DFT-PBE run on zinc-blende copper(I) chloride (F-43m) finished: length of lattice vector a = 5.425 Å; vs expt.: a = 5.41 Å (cF8)
PBE+D3(BJ) run on hafnium tin selenide HfSnSe4 (P2/m) finished: length of lattice vector a = 6.024 Å, lattice parameter b = 3.760 Å, length of lattice vector c = 6.669 Å, volumetric mass density = 6.743 g/cm3, avg. NN distance r_NN = 2.687 Å, conventional unit-cell parameter β = 91.67 degrees
rev-vdW-DF2 run on 2H-molybdenum ditelluride (P6_3/mmc), substitutional Cl on the Te site, 1-in-16 replacement finished: length of lattice vector a = 3.508 Å, length of lattice vector c = 14.07 Å, average nearest-neighbor distance at the 3-coordinate dopant site = 2.485 Å, atomic volume change ΔΩ/Ω_0 = -1.253 %
DFT-PBEsol run on lanthanum oxyselenide (P-3m1), substitutional Ti on the La site, 1-in-12 replacement finished: length of lattice vector a = 4.007 Å, length of lattice vector c = 7.077 Å, average nearest-neighbor distance at the 4-coordinate dopant site = 1.938 Å, atomic volume change ΔΩ/Ω_0 = -2.235 %
DFT-r2SCAN run on Sb3GaSe4Te2, Cl substituting for Se (site 3 of 4) in a sheet, 1 in 8 finished: length of lattice vector a = 4.129 Å, lattice parameter b = 7.193 Å, thickness between the outermost atoms = 7.031 Å, average nearest-neighbor distance at the 3-coordinate dopant site = 2.995 Å, ΔA_atom/A_atom = 1.434 %
DFT-PBEsol run on Na2TiMoO6 (R3), Zr substituting for Ti, 1 in 4 finished: length of lattice vector a = 5.419 Å, length of lattice vector c = 13.47 Å, average nearest-neighbor distance at the 3-coordinate dopant site = 2.026 Å, atomic volume change ΔΩ/Ω_0 = 2.043 %
DFT-r2SCAN run on cesium cadmium arsenide CsCd4As3 (P4/mmm) finished: length of lattice vector a = 4.540 Å, length of lattice vector c = 10.95 Å; vs expt.: a = 4.499, c = 10.787 Å (200 K, diffraction)
DFT-PBE run on Ni2GeSi (Pmc21) finished: length of lattice vector a = 3.415 Å, lattice parameter b = 5.747 Å, length of lattice vector c = 5.294 Å, volumetric mass density = 6.972 g/cm3, avg. NN distance r_NN = 2.319 Å, minimum atomic pair distance r_min = 2.291 Å